Calculated properties

Within PBEsol, at the ground state's structure, Y2Si3O3N4 (P21) is found to have an estimated depth of the Ce³⁺ 5d level below the conduction band edge of 0.59 eV.
rhombohedral lutetium aluminum oxide Lu$_3$AlO$_6$ (R$\bar{3}$) was studied in r2SCAN meta-GGA, where its electronic contribution to the dielectric constant from r2SCAN equals 3.73.
Within the study of a defect (r2SCAN, against HSE06's band edges), Ga$_\text{i}$ in orthorhombic Sr$_2$GeO$_4$ (Pna2$_1$) is found to have a defect formation energy E$_f$ (E$_F$ at midgap, most favorable chemical potentials) of 2.38 eV and an interstitial E$_f$ at E$_F$ = E$_g$/2 (elemental chemical potential) of 2.14 eV.
Within r2SCAN+rVV10, triclinic Ag$_2$HgGeTe$_3$S (P1) is found to have a G-modulus of 13 GPa and a modulus of elasticity in tension of 34 GPa.
tetragonal magnesium iron germanide MgFe$_{47}$Ge$_{16}$ (I4/mmm) was studied in r2SCAN meta-GGA, where its formation energy equals -0.06 eV per atom.
orthorhombic C$_3$O$_6$N$_8$ (P2$_1$2$_1$2) was studied in r2SCAN+rVV10, where its formation energy equals 0.17 eV per atom.
Within r2SCAN+rVV10, TiSCl (Pmmn) is found to have a bulk elastic modulus of 32 GPa.
monoclinic Ba$_8$Ca$_7$La$_8$Bi$_8$SnO$_{48}$ (C2/m) was studied in r2SCANh, where its calculated electronic band gap equals 0.15 eV.
V4Cr5 (I4/mmm) was studied in r2SCAN meta-GGA, where its site magnetic moment (max.) equals 2.03 Bohr magnetons.
The (211) surface of Ti2NbGe2 (P4/mbm) was studied in r2SCAN meta-GGA, where its E$_{ads}$(H) from r2SCAN equals -1.378 eV.
Within r2SCAN meta-GGA, a (001) slab of tetragonal NaLa$_2$Rh$_3$PdGe$_3$ (P$\bar{4}$m2) is found to have an E$_{ads}$(H) from r2SCAN of -0.66 eV, an E$_{ads}$(S) from r2SCAN of -2.344 eV and a hydrogen adsorption energy minus sulfur adsorption energy with the r2SCAN meta-GGA functional of 1.68 eV.
The (0001) surface of LiBC (P63/mmc) (atoms: as cut) was studied in band alignment in G0W0 (on r2SCAN's bands), where its E$_{vac}$ − E$_{VBM}$ at the G0W0 level equals 3.51 eV and its G0W0 electron affinity equals 1.80 eV.
tetragonal niobium telluride NbTe$_4$ (P4/ncc) was studied in r2SCAN+rVV10, where its formation energy equals -0.39 eV per atom.
A (100) slab of monoclinic La$_5$Ir$_2$ intermetallic (C2/c) was studied in RPBE, where its energy of adsorption of CO (GGA-RPBE) equals -2.014 eV.
Within r2SCAN+rVV10, orthorhombic KNaSiF$_6$ (Pnma) is found to have a magnetic moment of 0.00 μ_B/atom.
Within G0W0@r2SCAN, tetragonal magnesium cadmium zinc telluride MgCd$_2$ZnTe$_4$ (I$\bar{4}$) is found to have a calculated E$_g$^G₀W₀ of 2.35 eV.
Within r2SCAN meta-GGA, monoclinic chromium zirconium vanadium telluride CrZrVTe$_4$ (Cm) (remark: the magnetic order is undecided) is found to have a magnetic moment of 0.00 μ_B/atom.
monoclinic AgSbS$_2$ (C2/c) was studied in r2SCAN+rVV10, without spin-orbit coupling, averaged at 300 K, over all directions, where its average hole effective mass equals 1.13 m_e.
NdNi4Cu (Cmmm) was studied in r2SCAN meta-GGA (remark: 4f moments left out; the magnetic order is undecided), where its site magnetic moment (max.) equals 0.28 Bohr magnetons, its magnetization equals 0.11 T, its absolute spin polarisation at the Fermi level equals 39 % and its ferromagnetic stabilization energy relative to the lowest competing magnetic order equals 1 meV per magnetic atom.
Rh4GaSi3 (Pm) was studied in r2SCAN meta-GGA, where its root-mean-square Fermi speed ⟨v_F²⟩^(1/2) equals 3.43 10⁵ m/s, its plasma frequency for light polarized along a equals 2.11 eV, its unscreened plasma frequency along b equals 3.46 eV and its Drude plasma frequency for E ∥ c equals 2.51 eV.
Within r2SCAN meta-GGA, NdRh₂Ge₂ (I4/mmm) is found to have a mean atomic volume of 18.1 Å³/atom. In the lab, it shows a volume of 17.87 Å³/atom (diffraction).
Within r2SCAN meta-GGA, PdAuIn2 (Fm-3m) is found to have a magnetic moment of 0.00 μ_B/atom.
Within r2SCAN+rVV10, orthorhombic Ba$_3$Ca$_4$Sn$_4$ intermetallic (Immm) is found to have a formation energy of -0.82 eV per atom.
A (001) slab of tetragonal SrNiSn$_3$ intermetallic (I4mm) (spin polarisation off) was studied in r2SCAN meta-GGA, where its specific surface energy equals 0.79 J m⁻².
Within r2SCAN meta-GGA, trigonal Zn$_{32}$Ta$_{15}$AsO$_{72}$ (P3) is found to have a mass per unit volume of 7.68 g/cm³, an energy above the lowest-energy combination of other phases of 35 meV per atom and an atomisation energy per atom of 5.36 eV per atom.
The (20-21) surface of Y3SiN2 (P63/mmc) was studied in DFT (PBEsol), where its specific surface energy equals 1.24 J m⁻².
Within r2SCAN+U, scaled to measurement, CaGeO$_3$ wollastonite is found to have a r2SCAN+U-derived photon energy of Mn(II) emission of 1.99 eV.
A (010) slab of orthorhombic YFe$_6$Ga$_6$ intermetallic (Immm) was studied in r2SCAN meta-GGA, where its E$_{ads}$(H) from r2SCAN equals -0.89 eV, its E$_{ads}$(N) from r2SCAN equals -0.37 eV and its hydrogen adsorption energy minus nitrogen adsorption energy with the r2SCAN meta-GGA functional equals -0.52 eV.
monoclinic ordered BeTe$_{0.6}$Se$_{0.4}$ (C2) was studied in r2SCAN+rVV10, where its static dielectric constant for point-charge screening equals 8.0.
Within r2SCAN meta-GGA, cubic ordered Ta$_{0.25}$Nb$_{0.75}$ (Pm$\bar{3}$n) is found to have a mass per unit volume of 10.31 g/cm³, an atomisation energy per atom of 6.75 eV per atom and a DOS at the Fermi level of 0.993 per eV per atom.
cubic Ti$_2$TaSn intermetallic (Fm$\bar{3}$m) was studied in r2SCAN meta-GGA, where its bulk elastic modulus equals 133 GPa.
cubic LuRu intermetallic (Pm$\bar{3}$m) was studied in r2SCAN meta-GGA, where its magnetic moment equals 0.00 μ_B/atom.